Calculated properties

rev-vdW-DF2 run on ScSb3Se4Te2 in Cm, -3% uniaxial strain along [010], other dimensions held (remark: doubtful: the gap is so narrow that the bands may be inverted) finished: me* = 0.28 m0
r²SCAN+SOC run on Sc₄CP₂ in I4/mmm, no. 139 finished: density of states within about 0.2 eV of the Fermi energy = 0.801 states/eV per atom
GGA-PBEsol run on Ru-Cu compound Ru₄Cu in Immm, no. 71, (001) biaxial strain, ε = +1.2% finished: V/N = 13.3 Å³ per atom
PET-MAD-S 1.6 (machine-learned potential) run on Y-Ti-Ir compound Y₂TiIr₃ in P4/mmm, no. 123 (remark: without LO-TO splitting) finished: ω_max(Γ) = 281 1/cm
HSE run on Fe-Pt-Ni compound Fe₅Pt₄Ni in P4/mmm, no. 123, +1.5% strain along [001], no Poisson relaxation (remark: doubtful) finished: strain energy Es = 2.747 meV atom⁻¹
TASK run on TiS in P63/mmc, at 3 GPa finished: average band velocity magnitude at EF = 2.809 10⁵ m/s
r²SCAN run on Ga₂AlMn₃Sc₆C₃ in C2/m, no. 12, uniaxial [100] strain of -2.4% finished: density of states within about 0.4 eV of the Fermi energy = 0.358 states/eV per atom, strain energy Es = 5.679 meV atom⁻¹, σ (uniaxial, tension positive) = -4.984 GPa
HSE run on ScInO3 in P2/m (remark: doubtful) finished: hole effective mass (harmonic mean over directions) = 2.600 m0
r²SCAN run on magnesium nickel silicide (MgNi₂Si₂) in Cmcm, no. 63 finished: V/N = 13.9 Å³ per atom
PET-OMat-S (machine-learned potential) run on iron cobalt selenide (Fe₄CoSe₈) in C2/m, no. 12 finished: formation energy from the elements = -0.27 eV/atom
r²SCAN run on palladium telluride (PdTe₅) in C2/m, no. 12, (001) biaxial strain, ε = +1% finished: V/N = 30.2 Å³ per atom
GGA-PBEsol run on ZrCu₃NaSe₂S₂ in Cmm2, no. 35 (remark: without LO-TO splitting) finished: ω_max(Γ) = 441 1/cm
r²SCAN+D3(BJ) run on CH₇N₇O₄ in Pc, no. 7, biaxially strained by -3% in the (001) plane, cell otherwise fixed (remark: doubtful) finished: hole effective mass (harmonic mean over directions) = 3.994 m0
rVV10 run on tetragonal CHN finished: lowest optical phonon frequency at Γ (imaginary shown as negative) = 221.2 1/cm
rSCAN run on rutile tin dioxide finished: V/N = 12.0 Å³ per atom; vs lab value: volume 11.92 Å³/atom (diffraction)
GGA-PBEsol run on La2Si2O7 in Fd-3m finished: formation energy from the elements = -3.02 eV/atom
PET-OMat-S (machine-learned potential) run on Nb₃BC₃ in Imm2, no. 44 finished: bulk modulus B0 = 270 GPa
HSE run on Cd₃MgSSe₃ in P3m1, no. 156, (0001) biaxial strain, ε = -1.5% finished: V/N = 27.0 Å³ per atom
SevenNet-l3i5 (machine-learned potential) run on Co-Pt-Ni compound Co₄PtNi₄ in I4/mmm, no. 139, uniaxial [100] strain of +2.4% finished: V/N = 11.5 Å³ per atom
r²SCAN run on Mg-Pt-Ir compound Mg₂Pt₉Ir in P4/mmm, no. 123 finished: C13 = 182.5 GPa, C33 = 320.9 GPa, C44 = 108.2 GPa, Poisson's ratio νH in the Hill approximation = 0.324, polycrystalline P-wave velocity = 4.393 km/s, polycrystalline transverse sound velocity = 2.240 km/s
HSE run on FeBaS₂O₈ in P3̄m1, no. 164, uniaxial [0001] strain of -1.5% finished: mean transverse normal strain = 0.354 %
HSE06+BSE run on alpha-quartz silica in P3₂21, no. 154, shear strain of +1.2% between the [112̄0] and [0001] directions finished: binding energy Eb of the lowest-energy direct exciton = 1.236 eV, reflectance R at λ = 589 nm = 5.257 %, refractive index n (λ = 589 nm) = 1.595; vs lab value: unstrained SiO2 (quartz, P3121): refractive index 1.553 (at 589.3 nm, 293 K); unstrained SiO2 (α-quartz, P3121): exciton binding energy 0.6 eV (single crystal, approximate, absorption edge minus first exciton peak)
HSE run on magnesium cadmium zinc telluride (MgCd₄Zn₂Te₇) in Imm2, no. 44, +2% strain along [100], no Poisson relaxation finished: theoretical Eg (direct) = 1.701 eV
r²SCAN+D3(BJ) run on lanthanum tin bromide (La₂SnBr₂) in P3̄m1, no. 164 finished: formation energy from the elements = -1.79 eV/atom
r²SCAN run on Mo-Pt-Cu compound Mo₃Pt₂Cu₃ in R32, no. 155 finished: formation energy from the elements = 0.11 eV/atom
DFT-LDA run on Mn2O3 in Ia-3 finished: V/N = 9.7 Å³ per atom; vs lab value: volume 10.45 Å³/atom (diffraction)
MACE-MPA-0 (machine-learned potential) run on TaSi₆CGe₆ in R3m, no. 160 finished: formation energy from the elements = 0.21 eV/atom
HSE run on Ca₂HFBr₂ in P4̄m2, no. 115 finished: formation energy from the elements = -2.32 eV/atom
r²SCAN+rVV10 run on Ta₂Sn₃SSe₉ in P3m1, no. 156 finished: formation energy from the elements = -0.60 eV/atom
rSCAN run on PtPd₂Ti₃Ge₂Si in Amm2, no. 38 finished: theoretical band gap Eg = 0.00 eV
r²SCAN-L run on mercury platinum fluoride (HgPtF₆) in R3̄, no. 148 (remark: doubtful: it includes the strain energy of another functional's geometry) finished: formation energy from the elements = -1.48 eV/atom
mBEEF run on In3Al3As4P2 in Cm, at 2 GPa finished: theoretical Eg (direct) = 1.561 eV